Benchmark for C2H14F4O5SZr (P-1)

Volume. Calculations give 9.546 Å³/atom with SevenNet-0+D3(BJ) (machine-learned potential), 9.13 Å³/atom with r2SCAN+rVV10 and 9.416 Å³/atom with rVV10. Experiment gives 9.93 Å³/atom (293 K, diffraction).